First-principles data

Compound & Space group & Case & Functional & Remark & Result & observed \\
\hline
ordered Mg₀.₂₅Zn₀.₇₅O & Pmc2₁ & S_{O} defect (site 3 of 4), 1 of 16 replaced & MN12-SX & - & theoretical widest DOS gap near the Fermi level EF 2.333 eV; theoretical electronic gap between occupied and empty levels 2.333 eV & Mg0.25Zn0.75O (alloy, P63mc): band gap 3.83 eV (film, optical absorption) \\
hexagonal GaInO₃ & P6₃/mmc & Al_{Ga} defect, 12.5% Al doping & TM & - & theoretical widest DOS gap near the Fermi level EF 1.764 eV; theoretical electronic gap between occupied and empty levels 1.764 eV & undoped GaInO3 (β-Ga2O3 type, C2/m): band gap 3.3 eV (approximate) \\
AsFrO₆Te & P312 & - & HISS & - & theoretical widest DOS gap near the Fermi level EF 5.850 eV; theoretical electronic gap between occupied and empty levels 5.850 eV & - \\
wurtzite ZnSe & P63mc & Mn substituting for Zn, 1 in 18 & DFT-PBEsol & - & theoretical widest DOS gap near the Fermi level EF 1.065 eV; theoretical electronic gap between occupied and empty levels 1.065 eV & undoped ZnSe (wurtzite, P63mc): band gap 2.8 eV (0 K, direct) \\
BaCuSi2P3 & P21/m & Ag substituting for Cu, 1 in 6 & DFT-PBEsol & - & theoretical widest DOS gap near the Fermi level EF 0.338 eV; theoretical electronic gap between occupied and empty levels 0.338 eV & - \\
CaNaO₄V & Cmcm & Mo_{V} defect, 1 of 4 replaced & DFT (LDA) & - & theoretical widest DOS gap near the Fermi level EF 3.627 eV; theoretical electronic gap between occupied and empty levels 0.000 eV & - \\
MgZn3S2Te2 & Pm & As substituting for Te (next to 2 Mg and 2 Zn), 12.5% As & DFT-HSE06 & doubtful & theoretical widest DOS gap near the Fermi level EF 0.858 eV; net spin magnetic moment per cell 0.999 Bohr magnetons; largest local spin magnetic moment μ_spin 0.287 Bohr magnetons & - \\
Se₄TeV & - & two-dimensional crystal & DFT-HSE06 & - & theoretical widest DOS gap near the Fermi level EF 0.353 eV; theoretical electronic gap between occupied and empty levels 0.353 eV & - \\
CClO₂Pb & C2/m & - & HLE17 & - & theoretical widest DOS gap near the Fermi level EF 3.807 eV; theoretical electronic gap between occupied and empty levels 3.807 eV & - \\
Ba₂Cu₂SSe₂ & C2/m & - & HISS & - & theoretical widest DOS gap near the Fermi level EF 2.320 eV; theoretical electronic gap between occupied and empty levels 2.320 eV & - \\
AgTeO3 & P21/m & Zn substituting for Ag (3-fold site), 25% Zn & DFT-r2SCAN & - & theoretical widest DOS gap near the Fermi level EF 1.207 eV; theoretical electronic gap between occupied and empty levels 0.000 eV & - \\
ordered CuIn₀.₅Ga₀.₅Te₂ & I4̄2m & Si_{Ga} defect, 1 of 4 replaced & DFT-HSE06 & - & theoretical widest DOS gap near the Fermi level EF 0.583 eV; theoretical electronic gap between occupied and empty levels 0.000 eV & CuIn0.5Ga0.5Te2 (alloy, I-42d): band gap 1.27 eV (film, optical absorption) \\